| Formula | Space group | Functional | Result | lab value |
|---|---|---|---|---|
| NiGaGe | F-43m, no. 216 | PBEsol | density 7.51 g/cm³; states at Fermi level 0.33 per eV per atom | - |
| TaCoB₂ | Pnma, no. 62 | r²SCAN | root-mean-square Fermi velocity 2.18 10⁵ m/s | - |
| alpha-Y₂TiO₅ | - | HSE06 | electronic permittivity 3.83; lowest optical vibration at Γ 88 cm⁻¹; highest vibration at Γ, with the longitudinal shift 905 cm⁻¹ | - |
| Sr₂ZnWN₄ | P2₁/m, no. 11 | r²SCAN | volume 14.9 Å³/atom | - |
| CaMgSi | P4/nmm | rev-vdW-DF2 | computed band gap 0.00 eV | CaMgSi (Pnma): band gap 0.26 eV (photoemission) |
| HgHfS₃ | C2/m, no. 12 | r2SCAN+rVV10 | formation energy -1.04 eV/atom | - |
| LuPt₂Zn₃ | P6/mmm, no. 191 | r²SCAN | formation energy -0.77 eV/atom | - |
| CsGeI₃ | R3m, no. 160 | r2SCAN+rVV10 | formation energy -0.93 eV/atom | - |